First-principles data

formula & symmetry & system & experiment & functional & remark & result \\
\hline
TiAgAl intermetallic & P6$_3$/mmc, no. 194 & - & - & EAM (force field) & without LO-TO splitting & highest phonon wavenumber at q = 0 (without LO–TO splitting) 268 cm^-1 \\
C5H8Te3 & C2/c & - & - & r²SCAN+rVV10 & - & atomic volume 15 Å³ per atom \\
Ta4GaGeC2 & P-6m2 & - & - & TM & - & DOS within ~0.2 eV of E$_F$ 0.360 states/eV per atom \\
AsS$_2$ & P-3m1, no. 164 & - & - & hybrid DFT (HSE06) & doubtful & average v$_F$ 6.318 10⁵ m/s \\
molybdenum nitride (MoN) & Pnma, no. 62 & -2.4% axial strain along [001] at fixed cross-section & - & AM05 & - & DOS within ~0.2 eV of E$_F$ 0.394 states/eV per atom \\
copper niobium selenide (Cu$_3$NbSe$_4$) & I-42m, no. 121 & - & - & DFT (PBEsol) & - & ΔH$_f$ -0.3 eV/atom \\
zirconium palladium platinum germanide (Zr$_4$PdPt$_3$Ge$_4$) & Pm, no. 6 & - & - & PET-OMat-S (machine-learned potential) & - & atomic volume 17 Å³ per atom \\
NbMo$_{15}$ intermetallic & Pm-3m, no. 221 & - & - & PET-OMAD-S (machine-learned potential) & - & Voigt–Reuss–Hill shear modulus 89.47 GPa; Hill-averaged Young's modulus 240.0 GPa; single-crystal elastic constant C11 416.6 GPa; single-crystal elastic constant C12 169.3 GPa; single-crystal elastic constant C44 71.89 GPa; polycrystalline Poisson's ratio ν (Hill average) 0.341 \\
C$_2$H$_6$Cl$_5$SeTa & Cmc2$_1$, no. 36 & +2% (001) biaxial strain & - & r²SCANh & - & computed lowest direct bandgap 3.278 eV \\
barium gold phosphide (BaAuP) & P-6m2, no. 187 & uniaxial [0001] strain of +1% & - & DFT-LDA & - & DOS within ~0.2 eV of E$_F$ 0.168 states/eV per atom; strain energy 0.758 meV per atom; tension-positive uniaxial stress 0.787 GPa \\
H$_4$MnP$_3$NS$_6$ & R3, no. 146 & - & - & hybrid DFT (HSE06) & - & ΔH$_f$ -0.4 eV/atom \\
potassium strontium arsenide (KSrAs) & P4/nmm, no. 129 & - & - & LAK & - & hole effective mass (harmonic mean over directions) 0.991 m0; median ħω of optical transitions 3.897 eV \\
B-Ta$_2$O$_5$ & - & +2% (100) biaxial strain & unstrained Ta2O5 (Pmmm): volume = 12.73 Å³/atom (diffraction) & hybrid DFT (HSE06) & - & atomic volume 12 Å³ per atom \\
BaZnGe2O6 & R-3 & on the lattice of SrZnGe2O6 & - & mBJ & doubtful & hole effective mass (harmonic mean over directions) 2.586 m0 \\
lead cobalt sulfide (PbCoS$_2$) & P4/nmm, no. 129 & FM state & - & DFT (r2SCAN) & doubtful: it includes the strain energy of another functional's geometry & ΔH$_f$ -0.4 eV/atom \\
CsKLaBiTe$_4$ & P2/m, no. 10 & - & - & r²SCAN+D3(BJ) & doubtful: it includes the strain energy of another functional's geometry & ΔH$_f$ -1.2 eV/atom \\